Sn<sub>3</sub>PbTe<sub>4</sub> in No. 221 by SevenNet-l3i5 (machine-learned potential) => formation energy -0.3 eV/atom
Bi<sub>2</sub>Sb<sub>4</sub>TeSe<sub>8</sub>, nanosheet by DFT (PBEsol) => formation energy -0.2 eV/atom
La<sub>3</sub>Pd<sub>2</sub> in No. 148 by r2SCAN meta-GGA => formation energy -0.7 eV/atom
ordered Sb<sub>2</sub>S<sub>1.5</sub>TeSe<sub>0.5</sub> in No. 6 by RPBE (remark: doubtful: it includes the strain energy of another functional's geometry) => formation energy -0.1 eV/atom
Y<sub>5</sub>Ir<sub>3</sub> in No. 130 by r2SCAN meta-GGA => formation energy -0.9 eV/atom
ordered Sn<sub>0.5</sub>Ge<sub>0.5</sub>Bi<sub>2</sub>Te<sub>4</sub> in No. 12 by SevenNet-0 (machine-learned potential) (remark: doubtful: it includes the strain energy of another functional's geometry) => formation energy -0.3 eV/atom
RuCoSi in P-62m by LAK (remark: doubtful: it includes the strain energy of another functional's geometry) => formation energy -0.2 eV/atom
chalcopyrite AgInSe<sub>2</sub> by DFT (PBE) => formation energy -0.4 eV/atom [measured: formation enthalpy -241.8 kJ/mol, or -0.6265 eV/atom]
Ti<sub>4</sub>Fe<sub>3</sub>Co in No. 229 by DFT (PBEsol) => formation energy -0.5 eV/atom
Mn<sub>2</sub>PtNi<sub>9</sub> in No. 123 by MACE-MPA-0 (machine-learned potential) => formation energy -0.1 eV/atom
Y<sub>7</sub>ScIn<sub>4</sub>N<sub>12</sub> in No. 139 by DFT (PBEsol) => formation energy -1.2 eV/atom
ZnO in No. 216 by TPSS (remark: doubtful: it includes the strain energy of another functional's geometry) => formation energy -1.4 eV/atom [measured: ZnO (zincite, P63mc): formation enthalpy -348.3 kJ/mol (298 K)]
tetragonal NaTlGa2Te4 in I422 by DFT (PBEsol) => formation energy -0.5 eV/atom
NaNbO2 in P63/mmc by DFT (PBE) => formation energy -2.2 eV/atom
InGaZnO4 in R3m by revPBE+D3 (remark: doubtful: it includes the strain energy of another functional's geometry) => formation energy -1.6 eV/atom
Ga3As2Sb in Imm2 by DFT (PBE) => formation energy -0.3 eV/atom
YFe2Si2 in I4/mmm by DFT (PBEsol) => formation energy -0.8 eV/atom
BaPb in No. 63 by DFT (PBEsol) (remark: doubtful: it includes the strain energy of another functional's geometry) => formation energy -0.6 eV/atom [measured: formation enthalpy -150 kJ/mol]
Ni4Si3Ge in Pm by DFT (PBEsol) (remark: doubtful: it includes the strain energy of another functional's geometry) => formation energy -0.5 eV/atom
Ru<sub>4</sub>Al<sub>3</sub>Ge in No. 229 by PET-OMAD-S (machine-learned potential) => formation energy -0.6 eV/atom
NbMo2WSe8 in Pmm2 by DFT-LDA => formation energy -0.7 eV/atom
ordered PbZr<sub>0.5</sub>Ti<sub>0.5</sub>O<sub>3</sub> in No. 38 by BLYP (remark: doubtful: it includes the strain energy of another functional's geometry) => formation energy -2.5 eV/atom
zircon (ZrSiO<sub>4</sub>) by MACE-MPA-0+D3(BJ) (machine-learned potential) => formation energy -3.3 eV/atom [measured: formation enthalpy -2034.2 kJ/mol (zircon, 298.15 K)]
RbKPtCl<sub>6</sub> in No. 216 by DFT (PBEsol) => formation energy -1.3 eV/atom
Pb2GeSiO8 in Pmmm by DFT (PBEsol) => formation energy -1.3 eV/atom
TiO2(B) in C2/m by DFT (PBEsol) => formation energy -3.2 eV/atom [measured: TiO2 (P42/mnm): formation enthalpy -943.9 kJ/mol (298 K, CODATA review of thermochemical data)]
ordered In<sub>0.75</sub>Ga<sub>0.25</sub>Te<sub>0.25</sub>Se<sub>0.75</sub> in No. 8 by optB88-vdW (remark: doubtful: it includes the strain energy of another functional's geometry) => formation energy -0.5 eV/atom
SrCu2Ga in R-3m by PBE+D4 (remark: doubtful: it includes the strain energy of another functional's geometry) => formation energy -0.1 eV/atom
Ba2Sr2Mg2P3Cl3 in Cm by WC (remark: doubtful: it includes the strain energy of another functional's geometry) => formation energy -1.4 eV/atom
Ni2GeSi in P21/m by DFT (PBE) => formation energy -0.4 eV/atom
scheelite ZrGeO<sub>4</sub> by WC (remark: doubtful: it includes the strain energy of another functional's geometry) => formation energy -2.6 eV/atom
TiSnSe<sub>4</sub> in No. 10 by DFT-LDA (remark: doubtful: it includes the strain energy of another functional's geometry) => formation energy -0.7 eV/atom